Calculated properties

tetragonal LaVO4 (space group I41/amd), at 4.5 GPa / HSE06 / calculated band gap: 4.65 eV [expt.: LaVO4 (monoclinic monazite, P21/c) at ambient pressure: band gap 3.5 eV (powder)]
monoclinic Nb4TaW (space group P2/m) / GGA-PBEsol / density of states within about 0.4 eV of the Fermi level: 1.161 states/eV per atom / highest zone-centre vibration of the computed cell: 223.5 cm⁻¹ / energy of mixing from Nb2W and Nb2Ta in the I4/mmm structure: 6.001 meV/atom
ScTiB4 (space group P6/mmm) / r²SCAN / resistivity times mean free path, ρλ (along c): 12.33 10⁻¹⁶ Ω m²
tetragonal ordered Mg0.5Zn0.5O (space group I4_1/amd) / PET-OMAD-S (machine-learned potential) / mean lattice thermal conductivity at 300 K: 11.74 W/(m K) / lattice thermal conductivity across the c axis at 300 K: 11.66 W/(m K) / lattice thermal conductivity along the c axis at 300 K: 11.88 W/(m K) / mean lattice thermal conductivity at 300 K with a single isotope of each element: 11.88 W/(m K)